PBEsol gives hexagonal lithium tantalum oxide (LiTaO2) (P6_3/mmc) a static dielectric constant of 13.9.

PBEsol predicts that cubic AlN (F-43m) has a static dielectric constant of 8.5. In experiments on AlN (F-43m), the static permittivity is 8.07 (film, from the ellipsometric dielectric function).

r²SCAN predicts that potassium chloride (KCl) has a static dielectric constant of 4.7. As measured, it has a static permittivity of 4.84 (NaCl type).

PBEsol gives rhombohedral ordered ZnSe0.25Te0.75 (R3m) (remark: doubtful) a static dielectric constant of 11.8.

PBEsol predicts that monoclinic PbSnSb2O4ICl (Cm) (2/2 superlattice) has a static dielectric constant of 39.7.

r2SCAN+D3(BJ)-ATM predicts that monoclinic RbHTe (P2_1/m) has a static dielectric constant of 5.3.